| crystal | space group | system | measured | theory | result |
|---|---|---|---|---|---|
| Ru3NiLi2Si2 | P-4m2, #115 | wavelength: 633, thickness: 10 | - | r2SCAN, from the optical spectrum | intraband plasma frequency 5.97 eV |
| Cs2WO4 (cesium tungstate) | Pnma, #62 | - | - | DD-r2SCANH with spin-orbit coupling | calculated band gap Eg 8.5 eV |
| ZnKBN2 | P4/mmm, #123 | - | - | HSE06 | calculated band gap Eg 3.0 eV |
| ThGeMoO7 | R3m, #160 | - | - | r²SCAN | enthalpy of formation -2.5 eV per atom |
| tetragonal strontium stannate | - | - | - | DD-r2SCANH with spin-orbit coupling | lowest direct band-to-band transition energy minus band gap in DD-r2SCANH 0.02 eV |
| WLiO3 | R3c, #161 | - | - | r2SCAN, from the optical spectrum | intraband plasma frequency 4.75 eV |
| PbTeO3 (lead tellurite) | P2_1/m, #11 | - | - | G0W0 from r2SCAN (with r2SCAN's spin-orbit coupling added) | smallest direct bandgap in single-shot GW (G₀W₀) with spin–orbit effects 3.93 eV; calculated ΔEg (direct minus fundamental, SOC-corrected G0W0) 0.31 eV |
| Cd2HgLi | Cmcm, #63 | - | - | PET-OMAD, Reuss's bound at 300 K (on a structure that the potential relaxed and DFT didn't) | bulk modulus in the Reuss approximation at 300 K computed with a machine-learned force field 31 GPa |
| KBiS2 (potassium bismuth sulfide) | R-3m, #166 | - | - | r²SCAN | electronic dielectric constant 6.93 |
| SnCoTiLi | F-43m, #216 | - | - | r2SCAN+rVV10, averaged at 300 K | mean hole effective mass mh* 1.43 m₀ |
| pyrochlore yttrium dititanate | - | share: 21 | - | PBE0 with 21% exact exchange | energy gap Eg from PBE0 with a mixing parameter of 21% 4.85 eV |
| CdZr | P4/nmm, #129 | - | - | r²SCAN | enthalpy of formation -0.1 eV per atom |
| rock-salt PbTe | Fm-3m | temperature: 600, bands: hse06 | - | Boltzmann transport at a constant relaxation time (r2SCAN's bands fitted to HSE06's, with spin-orbit coupling) | S (undoped, T = 600 K) -37 uV/K |
| TlReO4 | I41/a | - | - | r2SCAN, averaged at 300 K | mean hole effective mass mh* 1.60 m₀ |
| SrCsH3 | Pm-3m, #221 | - | - | r²SCAN | volume per atom 23 Å³ per atom |
| AuCa2SiI | R3m, #160 | wavelength: 633, thickness: 10 | - | r2SCAN, for the best-conducting or the mean polarisation | lowest plasmon energy for the most conductive or the average polarisation 13.87 eV |
| Sr2ZnP2 | Pmmn | - | - | HSE06 | calculated lowest direct bandgap 1.13 eV; ρ 3.97 g/cm3; energy relative to the most stable decomposition products 13 meV atom⁻¹ |
| Au2Nb3 | I4/mmm, #139 | - | - | r²SCAN | ρel-ph (T = 300 K, lowest-resistivity direction) 25.63 μΩ-cm |
| LiMgH3 | Pna21 | - | - | r²SCAN | calculated band gap Eg 4.4 eV |
| AuAg3Cs4I8 | P1, #1 | - | - | r2SCAN+rVV10 | net spin moment 0.0 μB per atom |
| InBr3 (indium(III) bromide) | C2/m, #12 | - | - | vdW-DF-cx | net spin moment 0.0 μB per atom |
| HfBaSb2S6 | R3, #146 | - | - | r²SCAN | calculated lowest direct bandgap 1.71 eV; calculated band gap with SOC 1.47 eV |
| Al2ZnLi2O5 | P2_1, #4 | - | - | r²SCAN | enthalpy of formation -2.7 eV per atom |
| Sr2As | I4/mmm, #139 | - | - | r2SCAN+rVV10 | flat-surface solar absorptance 72 %; −Re(ε)/Im(ε) at a wavelength of 633 nm 0.00; reflectance at 633 nm 25 %; visible light transmission (VLT) at 10 nm film thickness 62 %; absolute reflectance anisotropy between polarizations at 633 nm 1 points; intermediate principal plasma energy normalized to the largest 1 |
| K2NbO4H | Cm, #8 | - | - | r²SCAN | volume per atom 14 Å³ per atom |
| CdI2-type magnesium iodide | - | - | volume 34.18 Å³/atom (150 K, diffraction) | optB86b-vdW | volume per atom 34 Å³ per atom |
| Ga5PtSc | P4/mmm, #123 | - | - | r²SCAN | enthalpy of formation -0.6 eV per atom |
| PdMgH | P2_13, #198 | - | - | r²SCAN | ρ 6.17 g/cm3; energy relative to the most stable decomposition products 33 meV atom⁻¹; cohesive energy 3.16 eV per atom; density of states at the Fermi level 0.11 per eV per atom |
| LaOsN2 | P4/mmm | - | - | r²SCAN | enthalpy of formation -0.9 eV per atom |
| Ca3C3Cl2 | Cmcm, #63 | - | - | HSE06 | calculated lowest direct bandgap 2.08 eV |
| Zr2MnLi2Br12 | P-31m, #162 | - | - | r2SCAN+rVV10 | volume per atom 28 Å³ per atom |
| AcKPo2 | I4_1/amd, #141 | - | - | r2SCAN+rVV10 | enthalpy of formation -1.5 eV per atom |